Simulation summary

HgIn2Se4 in I-4 was studied in optB88-vdW, where its enthalpy of formation equals -0.43 eV/atom.
wurtz-kesterite Li2Se4SnZn (with r2SCAN cell and atomic positions) was studied in an optimally tuned hybrid with spin-orbit coupling, where its theoretical E_gap equals 3.09 eV. In experiments on it, the band gap is 2.0 eV (monoclinic).
pyrite-type NiS2 in Pa-3 was studied in PBE+D3 (remark: D3 may have made this false), where its theoretical E_gap equals 0.00 eV. Experimentally, it has a band gap of 0.3 eV (cubic pyrite, 300 K, optical studies).
Within LAK, CdCs2Ge3S8 in P212121 (r2SCAN+rVV10 optimized structure) is found to have a theoretical E_gap of 2.94 eV. When it is measured, the band gap is 3.38 eV (orthorhombic).
Within BLYP, InKO6Te2 in Pnma is found to have a volume of 18.5 Å^3/atom. As measured, it has a volume of 16.01 Å³/atom (298 K, diffraction).
Within PBE0, Fe2As in P4/nmm is found to have an enthalpy of formation of -0.09 eV/atom.
Within revPBE+D3, smithsonite (ZnCO3) in R-3c is found to have a lattice parameter along the a axis of 4.710 Å and a c of 15.072 Å. As measured, it has a = 4.652, c = 15.025 Å (calcite type).
Within MS2, NaCl-type LuN is found to have a lattice parameter along the a axis of 4.733 Å. Measurements on it find a = 4.74 Å (B1).